Task: estimate the ωB97X result for ordered Sn0.25Si0.375Ge0.375 (space group Pm) (-1% uniaxial strain along [001]) (remark: doubtful).
Answer: theoretical band gap 4.9 eV

Q: What does PBEsol give for Pd2Nb5Hf (space group Immm) (+2% biaxial strain in the (100) plane)?
A: The lowest optical phonon at the zone centre (negative if imaginary) is 45.00 cm⁻¹.

Task: estimate the MN12-SX result for MgGa3 (space group Pm-3m).
Answer: density of states within about 0.2 eV of the Fermi level 0.303 states/eV per atom and mean Fermi velocity 13.92 10⁵ m/s

Task: estimate the EAM (force field) result for CuZr4Mg (space group P4/mmm).
Answer: bulk modulus 97 GPa

Q: What does SevenNet-l3i5 (machine-learned potential) give for PbSnTl2Br6 (space group R3)?
A: The bulk modulus is 9 GPa.

Q: What does LDA give for AlB2-type MnB2 (+0.75% uniaxial strain along [1-100])?
A: The magnetic moment is 0.0 μB/atom.
As measured, unstrained MnB2 (AlB2 type, P6/mmm) has a saturation moment per atom of 0.0833 μB (bulk magnetic measurements).

Task: estimate the PBEsol result for C (space group Fd-3m) (+2.4% biaxial strain in the (110) plane).
Answer: theoretical smallest direct gap 4.919 eV
In the lab, unstrained C (diamond, Fd-3m) shows a smallest direct gap of 7.02 eV (single crystal, 295 K, type IIb, optical).

Q: What does HSE06 give for Fe2B (space group C2/m)?
A: The volume is 10 Å³/atom.
Experimentally, Fe2B (I4/mcm) has a volume of 9.24 Å³/atom (diffraction).

Q: What does HSE06 give for MoV (space group Cmmm)?
A: The density of states within about 0.4 eV of the Fermi level is 0.727 states/eV per atom.

Task: estimate the N12 result for Cu3Rb2KP2 (space group R-3m).
Answer: volume 25 Å³/atom

Q: What does rev-vdW-DF2 give for Bi4SeTe5 (space group C2/m)?
A: The volume is 34 Å³/atom.

Task: estimate the PBEsol+D3(BJ) result for ordered Rb0.5Na0.5HCl2 (space group I422) (remark: doubtful).
Answer: hole mass (harmonic mean over directions) 1.188 m_e

Q: What does rVV10 give for Te4Sb3AsCl4 (space group Cm)?
A: The volume is 32 Å³/atom.

Q: What does r2SCAN+D3(BJ)-ATM give for ZrNbCGa (space group P-3m1)?
A: The density of states within about 0.2 eV of the Fermi level is 0.287 states/eV per atom.

Task: estimate the r2SCAN+SOC result for TaZr2CN (space group C2).
Answer: volume 14 Å³/atom

Task: estimate the rVV10 result for ordered In0.5Ga0.5BiS (space group Cm) (+1.12% shear strain between [001] and [010]).
Answer: lowest optical phonon at the zone centre (negative if imaginary) 39.82 cm⁻¹

Q: What does r2SCAN+rVV10+SOC give for TaNb3V2C3 (space group P3m1)?
A: The volume is 13 Å³/atom.

Task: estimate the r2SCAN result for InCoMn2 (space group F-43m) (-1.5% biaxial strain in the (111) plane, other dimensions held) (remark: not the ground state).
Answer: magnetic moment 2.0 μB/atom
Measurements on unstrained InCoMn2 (F-43m) find a saturation moment per atom of 0.475 μB (polycrystal, 5 K, SQUID).

Task: estimate the PBEsol result for ordered Sr0.5Ca0.5AuGa (space group P-3m1) (-1.5% uniaxial strain along [1-100]).
Answer: volume 22 Å³/atom

Q: What does SCAN+rVV10 give for GaHg2CsSe4 (space group I222)?
A: The volume is 32 Å³/atom.

Q: What does r2SCAN+rVV10 give for ordered Cs0.5Na0.5Li2As0.5P0.5 (space group Pmm2)?
A: The formation energy is -0.6 eV/atom.

Task: estimate the r2SCAN result for BiSn3Al2Au4Sb2 (space group I-42m) (on the lattice of Au4In2Sn3BiSb2).
Answer: lowest optical phonon at the zone centre (negative if imaginary) 25.45 cm⁻¹

Q: What does PBEsol give for Rb2LiOCl (space group P4/mmm)?
A: The long-wavelength refractive index (mean over directions) is 1.711 and the birefringence (extraordinary less ordinary index) is -0.080.

Q: What does rVV10 give for ordered GeS0.75Se0.75Te0.5 (space group P3m1) (on the lattice of Sn4S3Se3Te2)?
A: The mean distance to the nearest neighbour is 2.713 Å and the mean distance from the Ge site to its 6 nearest neighbours is 2.747 Å.

Task: estimate the AM05 result for Nb4Ag3 (space group P6/mmm).
Answer: theoretical band gap 0.0 eV

Q: What does HSE06 give for Au3RbSi (space group R3m)?
A: The volume is 24 Å³/atom.

Task: estimate the r2SCAN result for RhY2Si (space group Amm2).
Answer: volume 22 Å³/atom

Task: estimate the HSE06 result for ordered Be2Zr0.5Ti0.5 (space group Immm) (+1% biaxial strain in the (001) plane, other dimensions held).
Answer: theoretical band gap 0.0 eV

Q: What does PBEsol give for CuRh2Hf3 (space group P4/mmm)?
A: The volume is 17 Å³/atom.

Task: estimate the LDA result for In3Te4 (space group R-3m) (-1.5% uniaxial strain along [1-100]).
Answer: density of states within about 0.2 eV of the Fermi level 0.238 states/eV per atom, energy relative to the unstrained cell 1.229 meV/atom and uniaxial stress, positive in tension -0.908 GPa

Task: estimate the SG4 result for AgSr2LiO4 (space group P4/mmm) (remark: doubtful).
Answer: hole mass (harmonic mean over directions) 0.966 m_e

Q: What does LDA give for InAlS2 (space group C2/m)?
A: The density of states within about 0.2 eV of the Fermi level is 0.072 states/eV per atom.